Simulation summary

- CrIr (space group P-6m2): HSE density of states within about 0.4 eV of the Fermi level 0.667 states/eV per atom
- FrCu3S2 (space group P-3m1), neutral S antisite on the Cu site, 36-atom supercell: HSE calculated widest gap near the Fermi level 2.184 eV, calculated gap between filled and empty levels 0.000 eV, largest spin moment on one atom 0.226 μB
- Sc5Ir3 (space group P-1), neutral H interstitial, 32-atom cell, Sc-rich: GGA-PBEsol defect formation energy -0.5 eV
- hexagonal β-CuCNS, Nb on the Cu site, substitution level 1/8: DD-r2SCANH (remark: doubtful) calculated widest gap near the Fermi level 1.962 eV; vs expt.: undoped CuCNS (P63mc): band gap = 3.6 eV
- ScOF (scandium oxyfluoride) (space group P41212), S on the O site, substitution level 1/16: GAM calculated widest gap near the Fermi level 3.134 eV, calculated gap between filled and empty levels 3.134 eV
- In5Ga3TeSe7 (space group P3m1), neutral Te antisite on the Ga site (site 2 of 3), 48-atom supercell: HSE06+D3(BJ) calculated widest gap near the Fermi level 0.590 eV, calculated gap between filled and empty levels 0.000 eV
- Pt2Ni3CuAl6 (space group Cm), Au on the Pt site (next to 8 Al, 1 Cu, 4 Ni and 1 Pt), substitution level 1/6: OFR2 density of states within about 0.4 eV of the Fermi level 0.299 states/eV per atom
- CoPd3 (space group P4/mmm), (110)-oriented surface, film 5.7 angstroms in thickness: HSE12s (remark: doubtful: it includes the strain energy of another functional's geometry) surface energy 1.4 J/m2
- ZrNbV4 (space group F-43m), Ti substituting for Zr, 1 in 4: LAK density of states within about 0.4 eV of the Fermi level 1.616 states/eV per atom
- HfFe4Al (space group F-43m), neutral missing Hf atom, 24-atom simulation cell, with respect to the elemental phases: SevenNet-l3i5 (machine-learned potential) defect formation energy 3.3 eV
- A15 Ta3Au, Sc on the Ta site, substitution level 1/24: r²SCAN substitution energy -0.5 eV
- LaPt5Sb (space group P-1), neutral missing Sb atom, 42-atom supercell: r²SCAN mean outward shift of the defect site's first shell of neighbours 0.120 Å, largest shift of a host atom 0.372 Å
- KGeF2Cl (space group P21/m), neutral missing F atom, 40-atom supercell: GGA-PBEsol calculated widest gap near the Fermi level 1.989 eV, calculated gap between filled and empty levels 0.629 eV
- TaWMo2 (space group Imm2), neutral W antisite on the Mo site (next to 2 Mo, 4 Ta and 2 W), 36-atom simulation cell, with respect to the elemental phases: HSE (remark: doubtful: it includes the strain energy of another functional's geometry) defect formation energy 0.1 eV
- WMo5C3 (space group Cm): WC density of states within about 0.4 eV of the Fermi level 0.527 states/eV per atom
- BaCoF6 (space group R-3m), (11-20)-oriented surface, film 10.9 angstroms in thickness: MS0 (remark: doubtful: it includes the strain energy of another functional's geometry) surface energy 0.1 J/m2